When ZnCa2N2 (I4/mmm) is measured, the smallest direct gap is 1.9 eV (crystalline ZnCa2N2, powder). When ZnCa₂N₂ (I4/mmm) is calculated with evGW0 from r2SCAN, the evGW0 direct band gap is 2.44 eV.

We ran DFT-PBE on Sm3B2N4 (Immm) and found that its K0 is 154 GPa.

When BiTlMg (P6̄2m) is calculated with r2SCAN+rVV10, the magnetic moment per atom is 0.00 μ_B/atom.

We ran hybrid DFT (HSE06) on bismuth orthoborate (R3̄c) and found that its calculated lowest direct bandgap is 4.35 eV.

When Mn3Os (Immm) is calculated with DFT (r2SCAN), the theoretical density is 10.70 g/cm3, the cohesive energy Ec is 4.53 eV atom⁻¹ and the density of states at the Fermi energy is 0.52 per eV per atom.

We ran r2SCAN+rVV10 on Gd(OH)3·H2O (P21) and found that its formation energy per atom is -1.78 eV atom⁻¹.

We ran DFT (r2SCAN) on In₂Au₇Y₃ (P3̄m1) and found that its magnetic moment per atom is 0.00 μ_B/atom.

We ran r2SCAN+rVV10 on Sr(OH)₂·H₂O (Pmc2₁) and found that its theoretical density is 3.16 g/cm3, its energy above the convex hull of competing phases is -19 meV per atom and its cohesive energy Ec is 4.16 eV atom⁻¹.

We ran DFT (r2SCAN) on Zn₂Cd₂Ba (I4/mmm) and found that its ω_max(Γ) without LO-TO splitting is 141 cm^-1.

When Al₂Ti₄Zr₃ (P6₃/mmc) is calculated with DFT (r2SCAN), the theoretical density is 5.04 g/cm3, the energy above the convex hull of competing phases is 88 meV per atom, the cohesive energy Ec is 4.96 eV atom⁻¹ and the density of states at the Fermi energy is 0.74 per eV per atom.

When Al₂Ni₃ZnO₈ (Cm) is calculated with r2SCAN+U, the magnetic moment per atom is 0.29 μ_B/atom.

When Sc₂O₆S (I222) is calculated with PBE0, the calculated Eg is 6.38 eV.